Q: What does r2SCAN+U give for ZnCoFe₄O₈ [F-43m]?
A: The theoretical band gap E_g is 1.14 eV.
Experimentally, ZnCoFe4O8 (alloy, Fd-3m) has a band gap of 1.31 eV (diffuse reflectance).

Q: What does HSE06 hybrid DFT give for antimonselite (antimony(III) selenide)?
A: The theoretical band gap E_g is 1.41 eV.
Experiment gives it a band gap of 1.2 eV (orthorhombic).

Q: What does r2SCAN meta-GGA give for Hg₃CdTe₄ [P-43m] (remark: without spin-orbit coupling)?
A: The theoretical band gap E_g is 0.00 eV.

Q: What does r2SCAN meta-GGA give for Ta3Ni2Si [Fd-3m]?
A: The theoretical band gap E_g is 0.00 eV.

Q: What does HSEsol give for MgHg4Te5 [I-4m2]?
A: The theoretical band gap E_g is 0.46 eV.

Task: estimate the an optimally tuned hybrid with spin-orbit coupling result for chalcopyrite ZnSiAs2 [I-42d].
Answer: theoretical band gap E_g 1.78 eV
As measured, it has a band gap of 1.7 eV (chalcopyrite, 298 K).

Q: What does HSE06 hybrid DFT give for BaFeN₂ [Cmce]?
A: The theoretical band gap E_g is 1.45 eV.

Task: estimate the r2SCAN meta-GGA result for La₃Ga₄Ge₄ [P2/m].
Answer: theoretical band gap E_g 0.00 eV

Task: estimate the B3LYP result for CdZn₂O₃ [Cc].
Answer: theoretical band gap E_g 2.01 eV

Task: estimate the DD-r2SCANH with spin-orbit coupling result for NaLiHfO₃ [C2/c].
Answer: theoretical band gap E_g 7.59 eV

Task: estimate the HSE06 hybrid DFT result for Gd₃AlO₆ [Cmc2₁].
Answer: theoretical band gap E_g 5.84 eV

Task: estimate the r2SCAN meta-GGA result for Li₂B₂S₅ [Cmcm].
Answer: theoretical band gap E_g 2.81 eV